DFT results

[GGA-PBE] FeCo3PtNi3 (space group P-4m2), uniaxially strained by +1.6% along [001], zero transverse strain: mean density of states in a window of roughly ±0.2 eV centred on EF = 1.017 states/eV per atom, spin polarisation near the Fermi level = -64.62 %, maximum atom-resolved spin moment = 2.716 μB
[revPBE] Sc2PCl3 (space group P4/mmm), uniaxial strain ∥ [110]: +3%: mean density of states in a window of roughly ±0.2 eV centred on EF = 0.357 states/eV per atom, ΔE vs. the undeformed cell = 5.859 meV atom⁻¹, axial stress under uniaxial loading (tensile positive) = 2.680 GPa
[GGA-PBEsol] ordered MnSe0.5Te0.5 (space group P3m1), keeping the Zn2SeTe lattice (remark: doubtful): mean density of states in a window of roughly ±0.2 eV centred on EF = 0.759 states/eV per atom, spin polarisation near the Fermi level = -55.81 %
[GGA-PBE] GeGa2Te4 (space group I-4m2): mean density of states in a window of roughly ±0.2 eV centred on EF = 0.591 states/eV per atom
[GGA-PBEsol] ruthenium aluminide (space group P-6m2), keeping the AgAl lattice: mean density of states in a window of roughly ±0.2 eV centred on EF = 1.044 states/eV per atom, average electron speed at the Fermi level = 3.741 10⁵ m/s
[DFT-LDA] Co6PtNi (space group P-6m2), uniaxial strain ∥ [11-20]: +2%: mean density of states in a window of roughly ±0.2 eV centred on EF = 0.740 states/eV per atom, spin polarisation near the Fermi level = -51.02 %, maximum atom-resolved spin moment = 1.676 μB
[revPBE] Ni3Ag3Bi2 (space group Pm), keeping the Ni3Ag3Sn2 lattice: mean density of states in a window of roughly ±0.2 eV centred on EF = 0.464 states/eV per atom
[PBE+D3] InAlAsBi (space group P3m1): mean density of states in a window of roughly ±0.2 eV centred on EF = 0.151 states/eV per atom, average electron speed at the Fermi level = 3.246 10⁵ m/s
[GGA-PBE] PtPd (space group I41/amd): mean density of states in a window of roughly ±0.2 eV centred on EF = 2.005 states/eV per atom, average electron speed at the Fermi level = 2.628 10⁵ m/s
[GGA-PBE] RuPt2Ni (space group P4/mmm), uniaxially strained by -3.6% along [110], zero transverse strain: mean density of states in a window of roughly ±0.2 eV centred on EF = 1.536 states/eV per atom, ΔE vs. the undeformed cell = 29.80 meV atom⁻¹, axial stress under uniaxial loading (tensile positive) = -20.08 GPa
[GGA-PBEsol] anti-NiAs-type niobium nitride: mean density of states in a window of roughly ±0.2 eV centred on EF = 0.310 states/eV per atom, average electron speed at the Fermi level = 4.187 10⁵ m/s, G_VRH = 190.7 GPa, E_VRH = 480.0 GPa, C11 = 491.0 GPa, C12 = 274.4 GPa [measured: NbN (hexagonal epsilon-NbN, P63/mmc): shear modulus = 200.5 GPa (ceramic, 300 K, ultrasonic interferometry); NbN (ε, hexagonal, P63/mmc): Young's modulus = 480 GPa]
[GGA-PBE] In2Al5 (space group R-3m): mean density of states in a window of roughly ±0.2 eV centred on EF = 0.438 states/eV per atom